First-principles data

trigonal ordered Sn1.5Si1.5Pb in P3m1, #156
functional: DFT-r2SCAN
lattice constant a: 4.406 Å
lattice constant c: 14.52 Å
density: 5.816 g/cm³
mean distance to the nearest neighbour: 2.640 Å
shortest distance from Pb to its first shell of neighbours: 2.695 Å
longest distance from Pb to its first shell of neighbours: 2.932 Å

tetragonal Ti4MoRu3 in P4/mmm, #123
functional: DFT-r2SCAN
lattice constant a: 3.078 Å
lattice constant c: 12.48 Å
density: 8.293 g/cm³
mean distance to the nearest neighbour: 2.668 Å

triclinic C18H12N6NiS4 in P-1, #2, at 3 GPa
functional: r²SCAN+D3(BJ)
lattice constant a: 6.969 Å
lattice constant b: 8.512 Å
lattice constant c: 8.901 Å
density: 1.879 g/cm³
mean distance to the nearest neighbour: 1.206 Å
shortest distance from C to its first shell of neighbours: 1.076 Å

CuInF4 in P-43m, at 4 GPa
functional: DFT-r2SCAN
lattice constant a: 4.552 Å
density: 4.478 g/cm³
mean distance to the nearest neighbour: 1.953 Å
mean distance from the In site to its 4 nearest neighbours: 1.999 Å

C8H8BrNO2 in P21
functional: r²SCAN+D3(BJ)
remark: doubtful: two programs disagree under rVV10
lattice constant a: 3.851 Å
measured: a = 3.985, b = 9.108, c = 12.141 Å (single crystal, 296 K, single-crystal X-ray diffraction, on the paper's own axes)

orthorhombic ordered WSi1.5Ge0.5 in Amm2, #38, +1.2% uniaxial strain along [100]
functional: DFT-r2SCAN
lattice constant a: 4.640 Å
lattice constant b: 4.579 Å
lattice constant c: 7.881 Å
density: 10.40 g/cm³
mean distance to the nearest neighbour: 2.600 Å
shortest distance from Ge to its first shell of neighbours: 2.608 Å

monoclinic K2In2S3Te in C2, #5, +1% biaxial strain in the (010) plane
functional: DFT-HSE06
lattice constant a: 11.97 Å
lattice constant b: 7.169 Å
lattice constant c: 7.504 Å
density: 3.353 g/cm³
mean distance to the nearest neighbour: 2.674 Å
shortest distance from Te to its first shell of neighbours: 2.805 Å

tetragonal V2Fe3Al in P4/mmm, #123
functional: DFT-PBEsol
lattice constant a: 2.833 Å
lattice constant c: 8.478 Å
density: 7.232 g/cm³
mean distance to the nearest neighbour: 2.426 Å

GaAl4PSb4 in R3m
functional: DFT-r2SCAN
lattice constant a: 4.266 Å
lattice constant c: 52.32 Å
density: 4.202 g/cm³
mean distance to the nearest neighbour: 2.575 Å

NiCo2Ge2 in P4/mbm, at 5 GPa
functional: DFT-r2SCAN
lattice constant a: 6.607 Å
lattice constant c: 2.668 Å
density: 9.178 g/cm³
mean distance to the nearest neighbour: 2.346 Å

hexagonal Mo3NbSe8 in P-6m2, #187
functional: r²SCAN+D3(BJ)
lattice constant a: 3.346 Å
lattice constant c: 25.68 Å
density: 6.753 g/cm³
mean distance to the nearest neighbour: 2.544 Å

B2 TiAu in Pm-3m, at 5 GPa
functional: DFT-r2SCAN
lattice constant a: 3.225 Å
density: 12.12 g/cm³
mean distance to the nearest neighbour: 2.793 Å
shortest distance from Ti to its first shell of neighbours: 2.793 Å
longest distance from Ti to its first shell of neighbours: 2.793 Å
change in volume: -3.106 %
measured: TiAu (Pm-3m) at ambient pressure: a = 3.254 Å (diffraction)

monoclinic C3H3BrN2S3 in P2_1/m, #11
functional: r²SCAN+D3(BJ)
lattice constant a: 7.032 Å
lattice constant b: 6.810 Å
lattice constant c: 8.288 Å
density: 2.066 g/cm³
mean distance to the nearest neighbour: 1.380 Å
β of the conventional cell: 99.98 °

monoclinic Ca2Ti2SnO8 in C2/m, #12
functional: DFT-HSE06
lattice constant a: 11.27 Å
lattice constant b: 6.084 Å
lattice constant c: 5.231 Å
density: 4.199 g/cm³
mean distance to the nearest neighbour: 2.005 Å
β of the conventional cell: 111.3 °

trigonal SnPtS4 in P3m1, #156
functional: rev-vdW-DF2
lattice constant a: 3.621 Å
lattice constant c: 11.15 Å
density: 5.800 g/cm³
mean distance to the nearest neighbour: 2.493 Å
shortest distance from Pt to its first shell of neighbours: 2.411 Å
longest distance from Pt to its first shell of neighbours: 2.415 Å

Al2PAs in Pmn21, -1.2% uniaxial strain along [010]
functional: DFT-PBEsol
lattice constant a: 3.953 Å
lattice constant b: 13.46 Å
lattice constant c: 6.471 Å
density: 3.084 g/cm³
mean distance to the nearest neighbour: 2.384 Å
shortest distance from As to its first shell of neighbours: 2.433 Å

Cs5AuO2Te in P4/mmm, +1.5% uniaxial strain along [001]
functional: DFT-HSE06
lattice constant a: 5.974 Å
lattice constant c: 9.998 Å
density: 4.753 g/cm³
mean distance to the nearest neighbour: 2.782 Å
shortest distance from Te to its first shell of neighbours: 4.006 Å
longest distance from Te to its first shell of neighbours: 4.224 Å

triclinic AgGaCl3Br in P1, #1
functional: DFT-PBEsol
lattice constant a: 5.809 Å
lattice constant b: 5.840 Å
lattice constant c: 6.513 Å
density: 3.441 g/cm³

ErAl2 in Fd-3m
functional: DFT-PBEsol
lattice constant a: 7.792 Å
density: 6.212 g/cm³
mean distance to the nearest neighbour: 2.913 Å
shortest distance from Er to its first shell of neighbours: 3.230 Å
longest distance from Er to its first shell of neighbours: 3.374 Å
measured: a = 7.79 Å, density 6.203 g/cm³ (X-ray density)

Ca4Co3Ir3Pb2 in R-3m, +2% biaxial strain in the (0001) plane
functional: DFT-r2SCAN
lattice constant a: 5.601 Å
lattice constant c: 26.75 Å
density: 9.102 g/cm³
mean distance to the nearest neighbour: 2.854 Å
shortest distance from Ca to its first shell of neighbours: 3.016 Å
longest distance from Ca to its first shell of neighbours: 3.588 Å

Ge2Te5 in C2/m
functional: DFT-HSE06
lattice constant a: 14.10 Å
lattice constant b: 4.154 Å
lattice constant c: 9.732 Å
density: 5.639 g/cm³
mean distance to the nearest neighbour: 2.735 Å
β of the conventional cell: 126.0 °

TaCoAg in Cmcm, +0.8% uniaxial strain along [010]
functional: DFT-r2SCAN
lattice constant a: 2.938 Å
lattice constant b: 16.10 Å
lattice constant c: 3.901 Å
density: 12.52 g/cm³
mean distance to the nearest neighbour: 2.520 Å
shortest distance from Ag to its first shell of neighbours: 2.565 Å

tetragonal RuPt3 in P4/nmm, #129
functional: DFT-r2SCAN
lattice constant a: 2.737 Å
lattice constant c: 15.89 Å
density: 19.14 g/cm³
mean distance to the nearest neighbour: 2.704 Å
shortest distance from Ru to its first shell of neighbours: 2.602 Å
longest distance from Ru to its first shell of neighbours: 2.764 Å

tetragonal CrFe5Al4 in P4/mmm, #123, +1.5% uniaxial strain along [001]
functional: DFT-PBEsol
lattice constant a: 2.798 Å
lattice constant c: 14.47 Å
density: 6.438 g/cm³
mean distance to the nearest neighbour: 2.432 Å
shortest distance from Al to its first shell of neighbours: 2.445 Å
longest distance from Al to its first shell of neighbours: 2.890 Å

C7H4BrNS in P21, at 1.5 GPa
functional: HSE06+D3
lattice constant a: 3.807 Å
lattice constant b: 9.415 Å
lattice constant c: 9.178 Å
density: 2.174 g/cm³
mean distance to the nearest neighbour: 1.254 Å
shortest distance from Br to its first shell of neighbours: 1.887 Å

BaF2 in P4/nmm, -1.5% uniaxial strain along [110]
functional: DFT-HSE06
lattice constant a: 4.034 Å
lattice constant c: 6.754 Å
density: 5.300 g/cm³
mean distance to the nearest neighbour: 2.609 Å
shortest distance from Ba to its first shell of neighbours: 2.594 Å
longest distance from Ba to its first shell of neighbours: 3.008 Å
measured: BaF2 (Fm-3m): density 4.89 g/cm³ (undoped)

trigonal VHf3S4Te4 in P3m1, #156
functional: r²SCAN+rVV10
lattice constant a: 3.723 Å
lattice constant c: 25.73 Å
density: 6.587 g/cm³
shortest distance from Hf to its first shell of neighbours: 2.522 Å
longest distance from Hf to its first shell of neighbours: 2.566 Å

tetragonal Mo5Al3 in I4/mcm, #140, at 4 GPa
functional: DFT-r2SCAN
lattice constant a: 9.857 Å
lattice constant c: 4.938 Å
density: 7.763 g/cm³
mean distance to the nearest neighbour: 2.553 Å
mean distance from the Al site to its 10 nearest neighbours: 2.688 Å

AmCl2 in P21/c
functional: DFT-PBEsol
remark: doubtful
lattice constant a: 6.619 Å
lattice constant c: 6.803 Å

hexagonal xenon in P6_3/mmc, #194
functional: HSE06+D3
lattice constant a: 4.674 Å
lattice constant c: 7.634 Å
density: 3.019 g/cm³
mean distance to the nearest neighbour: 4.674 Å
shortest distance from Xe to its first shell of neighbours: 4.674 Å
longest distance from Xe to its first shell of neighbours: 4.675 Å
measured: Xe (P63/mmc): a = 4.34 Å (film, 26 K); Xe (fcc, Fm-3m): density 3.54 g/cm³

rhombohedral carbon in R-3m, #166
functional: r²SCAN+rVV10
lattice constant a: 2.455 Å
lattice constant c: 20.50 Å
density: 2.237 g/cm³
mean distance to the nearest neighbour: 1.418 Å
shortest distance from C to its first shell of neighbours: 1.418 Å
longest distance from C to its first shell of neighbours: 1.418 Å
measured: C (phase not stated): density 3.5 g/cm³ (293 K, higher of two allotrope values)

Sc7Ge2Te2 in Imm2, -0.75% uniaxial strain along [001]
functional: DFT-r2SCAN
lattice constant a: 4.010 Å
lattice constant b: 13.94 Å
lattice constant c: 8.816 Å
density: 4.819 g/cm³
mean distance to the nearest neighbour: 2.798 Å
shortest distance from Te to its first shell of neighbours: 2.860 Å